Within MACE-MPA-0 (machine-learned potential), I6K2Sn (space group P4/mnc, no. 128) is found to have a volume of 44.6 Å³ per atom.

A 2D slab of CdI2 was studied in PBE0@PBE, where its ionization potential equals 7.29 eV.

Within DFT (r2SCAN), GaBN2 (space group P3m1) is found to have a volume of 8.6 Å³ per atom.

GeSiSn2 (space group P3m1, no. 156) ((0001) plane strained biaxially by +1.5%) was studied in DFT (PBE) (remark: without LO-TO splitting), where its highest zone-center phonon frequency equals 316 cm⁻¹.

Within vdW-DF, SeTeZr (space group P-6m2, no. 187) (remark: doubtful: the gap is so narrow that the bands may be crossed or inverted) is found to have a theoretical smallest direct gap of 0.399 eV.

Al2C2La3Ti3 (space group P4mm, no. 99) was studied in DFT (PBE), where its formation energy equals -0.19 eV per atom.

Li4O4Sn (space group I4/m, no. 87) was studied in DFT (PBEsol), where its density equals 3.503 g/cm³, its mean distance to the nearest neighbour equals 1.952 Å, its lattice constant a equals 7.648 Å, its lattice constant c equals 3.411 Å and its mean distance from the Sn site to its 4 nearest neighbours equals 1.998 Å.

Measurements on unstrained ZrO2 (tetragonal, P42/nmc) find a band gap of 5.8 eV. ZrO2 (space group P42/nmc) (-3.6% biaxial strain in the (110) plane) was studied in mBJ, where its theoretical band gap equals 4.81 eV.

1T-HfSe2 (space group P-3m1, no. 164) ((0001) plane strained biaxially by +0.75%) was studied in DFT-LDA, where its volume equals 23.6 Å³ per atom.

cubic AsB (space group F-43m, no. 216) was studied in PBE+D3(BJ), where its mean electronic relative permittivity equals 9.749.

Experimentally, Co0.25Ni0.75 (alloy, fcc, Fm-3m) has a saturation moment per atom of 0.876 μB (298 K). Within DFT-LDA, CoNi3 (space group P6_3/mmc, no. 194) is found to have a net magnetic moment of 0.91 μB per atom.

A sheet of VCl3 was studied in DFT (r2SCAN), where its net magnetic moment equals 0.50 μB per atom.

CsF4Ga (space group I-4m2, no. 119) was studied in RPBE, where its formation energy equals -2.60 eV per atom.

LaNdO3 (space group P3m1, no. 156) ((0001) plane strained biaxially by -1.6%) was studied in DFT-LDA, where its lattice constant a equals 3.744 Å, its lattice constant c equals 6.042 Å, its density equals 7.497 g/cm³, its mean distance to the nearest neighbour equals 2.332 Å, its shortest distance from O to its first shell of neighbours equals 2.238 Å and its longest distance from O to its first shell of neighbours equals 3.086 Å.

AuAg9In2 (space group Cmmm) (+2.4% biaxial strain in the (001) plane) was studied in PET-OMAD-S (machine-learned potential), where its volume equals 17.6 Å³ per atom.

Measurements on CaGeSr (Pnma) find a volume of 30.77 Å³/atom (diffraction). CaGeSr (space group Pnma, no. 62) was studied in DFT (PBEsol), where its volume equals 29.7 Å³ per atom.

Within DFT (PBEsol), δ-NW (space group P-6m2, no. 187) is found to have a longitudinal speed of sound in a polycrystal of 6.312 km/s, a transverse speed of sound in a polycrystal of 3.335 km/s and an elastic Debye temperature of 513.4 K.

AsGa3InN3 (space group Amm2, no. 38) was studied in GFN1-xTB (tight binding), where its elastic Debye temperature equals 331.5 K.

Within rev-vdW-DF2, Mo3NbS6Se6W2 (space group P-62m, no. 189) (under uniaxial strain of +1.5% in the [0001] direction) is found to have a mean transverse strain of -0.069 %.

Be3CdSSe3 (space group R3m, no. 160) was studied in DFT-LDA, where its lowest optical phonon at the zone centre (negative if imaginary) equals 85.73 cm⁻¹, its mean electronic relative permittivity equals 6.383, its long-wavelength refractive index (mean over directions) equals 2.526 and its birefringence (extraordinary less ordinary index) equals -0.009.

Within DFT-LDA, NaNbSSe (space group P-6m2, no. 187) is found to have a lattice constant a of 3.417 Å, a lattice constant c of 14.37 Å, a density of 5.186 g/cm³ and a mean distance to the nearest neighbour of 2.591 Å.

Within rVV10, Hf3S8Sn (space group P-3m1, no. 164) is found to have a hole mass (harmonic mean over directions) of 0.736 m_e.

Ge3Pb2Si (space group Cm, no. 8) was studied in DFT (PBE), where its volume equals 29.0 Å³ per atom.

CdGeIn2O6 (space group P-6m2, no. 187) was studied in DFT (r2SCAN), where its formation energy equals -1.49 eV per atom.